First-principles data

[PBEsol+D3(BJ)] HgCd2Cl6 in No. 12: calculated min. direct gap = 2.701 eV
[PBE] Si3Ge2Sn(11-20) in No. 156, 4.0-Å-thick slab passivated with hydrogen: calculated min. direct gap = 2.074 eV
[GLLB-SC] matlockite-type SrFBr: calculated min. direct gap = 8.900 eV
[HSE06@PBE] Mo2AlKO8(10-10) in No. 164, 9.7 Å thick film: calculated min. direct gap = 2.180 eV
[HSE06@PBE] hexagonal CdTe(10-10), 15.9 Å thick film: calculated min. direct gap = 1.852 eV [experimental value: CdTe (P63mc): band gap = 1.47 eV (film, UV-Vis absorption)]
[r2SCAN+D3(BJ)] ordered Sc0.75Al0.25N(010) in No. 12, 4.6 Å thick film: calculated min. direct gap = 0.631 eV
[PBE+D3] In2SeS in R3m, sheet, 1 layer: calculated min. direct gap = 1.832 eV
[HSE06] CdCl2-type CdBr2 in R-3m, sheet, 3 layers: calculated min. direct gap = 4.184 eV [experimental value: bulk CdBr2 (R-3m): band gap = 4.5 eV]
[HSE06@PBE] rutile SnO2: calculated min. direct gap = 2.724 eV [experimental value: band gap = 3.5 eV (approximate)]
[r2SCAN] AlN(110) in No. 216, 18.6 Å thick film: calculated min. direct gap = 3.513 eV [experimental value: AlN (F-43m): smallest direct gap = 5.93 eV (film, spectroscopic ellipsometry)]
[LDA] ordered W0.5Mo0.5S2 in No. 51, 2D sheet, 2-layer: calculated min. direct gap = 1.627 eV [experimental value: bulk W0.5Mo0.5S2 (alloy, 2H, P63/mmc): smallest direct gap = 1.94 eV (80 K, reflectance spectroscopy)]
[PBE] MgGeN2(11-20) in No. 156, 8.0 Å thick film: calculated min. direct gap = 0.756 eV [experimental value: MgGeN2 (Pna21): band gap = 4.28 eV (film, optical transmittance)]
[PBEsol] CdPbTe2(11-20) in No. 166, 8.8 Å thick film: calculated min. direct gap = 1.005 eV
[HSE06@PBE] LiBeBO3 in P-1: calculated min. direct gap = 8.246 eV
[PBEsol] SrBaPI(11-20) in No. 160, 9.2 Å thick film: calculated min. direct gap = 1.313 eV
[HSE06@PBE] InTe in P63/mmc, sheet, 3 layers: calculated min. direct gap = 1.300 eV [experimental value: InTe (P63/mmc): band gap = 2.1 eV (film, 1 layer, scanning tunnelling spectroscopy)]
[LDA] In2Te5 in No. 36: calculated min. direct gap = 0.736 eV
[HSE06@PBE] rhombohedral BN, 2D sheet, 1 ML: calculated min. direct gap = 6.130 eV [experimental value: BN (hexagonal (layered), P63/mmc): smallest direct gap = 6.42 eV (film, 300 K, photocurrent excitation spectroscopy)]
[PBE+D3] zinc-blende MgSe: calculated min. direct gap = 2.647 eV [experimental value: band gap = 4.05 eV (zinc blende, 300 K)]
[PBE+D3] ordered Ge0.5Si0.5O2 in No. 14: calculated min. direct gap = 2.539 eV
[rSCAN] ordered Ga0.5Al0.5N(11-20) in No. 160, 7.9 Å thick film: calculated min. direct gap = 2.189 eV
[PBE] ordered AlP0.6As0.4 in No. 160: calculated min. direct gap = 2.224 eV
[HSE06@PBE] NaC in I41/acd, (110) surface, 4.8 Å film: calculated min. direct gap = 4.799 eV
[HSE06] Ga2InAs3 in No. 119: calculated min. direct gap = 0.581 eV
[HSE06] alpha-GeS, 2D sheet, 4-layer: calculated min. direct gap = 2.128 eV [experimental value: bulk GeS (Pnma): smallest direct gap = 1.6 eV (single crystal, room-temperature absorption)]
[revPBE] Sb2S3 in No. 166: calculated min. direct gap = 0.241 eV [experimental value: Sb2S3 (Pnma): smallest direct gap = 1.72 eV (single crystal, optical absorption)]
[LDA] SnGe3 in P3m1, (11-20) surface, 4.2 Å film, hydrogen-capped: calculated min. direct gap = 2.843 eV
[PBE] CdHgSSe in P3m1, (11-20) surface, 8.6 Å film: calculated min. direct gap = 1.184 eV
[HSE06] As2Se3 in No. 14, 2D sheet, 3-layer: calculated min. direct gap = 1.853 eV [experimental value: bulk As2Se3 (phase not stated): smallest direct gap = 2.0 eV (single crystal, 300 K, optical absorption)]
[PBE0@PBE] HfSiO4(110) in No. 216, 11.7 Å thick film: calculated min. direct gap = 3.357 eV
[RPBE] SnGeO4 in Cmmm, (010) surface, 9.8 Å film: calculated min. direct gap = 1.071 eV
[PBE0@PBE] ordered Ge0.25Si0.75(11-20) in No. 156, 7.8-Å-thick slab passivated with hydrogen: calculated min. direct gap = 3.416 eV